Simulation summary

We ran r2SCAN meta-GGA on orthorhombic ScLiGe$_{2}$O$_{6}$ in #26 and found that its average volume per atom is 9.3 Å3/atom.
When tetragonal InMg$_{4}$Ca$_{5}$ in #83 is calculated with r2SCAN meta-GGA, the average volume per atom is 30.6 Å3/atom.
When orthorhombic CuAgCs$_{2}$O$_{2}$ in #69 is calculated with r2SCAN meta-GGA, the average volume per atom is 25.8 Å3/atom.
When trigonal Th$_{2}$N$_{2}$S in #164 is calculated with r2SCAN meta-GGA, the average volume per atom is 19.4 Å3/atom.
When monoclinic SiO$_{2}$ (silicon dioxide) in #15 is calculated with DFT (PBE), the average volume per atom is 13.7 Å3/atom. In the lab, it shows a volume of 12.67 Å³/atom (298 K, diffraction).
When monoclinic Lu$_{3}$O$_{4}$F in #15 is calculated with r2SCAN meta-GGA, the average volume per atom is 13.8 Å3/atom.
We ran r2SCAN meta-GGA on orthorhombic VRuO$_{4}$ in #65 and found that its average volume per atom is 10.1 Å3/atom.
We ran r2SCAN+rVV10 on cubic In$_{3}$LiI$_{6}$ in #225 and found that its average volume per atom is 37.6 Å3/atom.
When Li3Ni4TiO8 in C2/m is calculated with r2SCAN meta-GGA, the average volume per atom is 8.7 Å3/atom.
We ran r2SCAN meta-GGA on orthorhombic Zr$_{2}$SrBaO$_{6}$ in #63 and found that its average volume per atom is 14.4 Å3/atom.
When monoclinic VCrAlLiO$_{7}$ in #5 is calculated with r2SCAN meta-GGA, the average volume per atom is 11.2 Å3/atom.
We ran DFT (PBE) on tetragonal CrGa$_{2}$Se$_{4}$ in #82 and found that its average volume per atom is 26.1 Å3/atom.
When orthorhombic BeSc$_{2}$B$_{2}$C in #25 is calculated with r2SCAN+rVV10, the average volume per atom is 10.2 Å3/atom.
When tetragonal MnBeCl$_{4}$ in #82 is calculated with r2SCAN+U, the average volume per atom is 25.0 Å3/atom.
When Ca2YF7 in I4/mmm is calculated with r2SCAN+rVV10, the average volume per atom is 12.0 Å3/atom.
When tetragonal SrCs$_{2}$Cl$_{4}$ in #139 is calculated with r2SCAN+rVV10, the average volume per atom is 38.4 Å3/atom.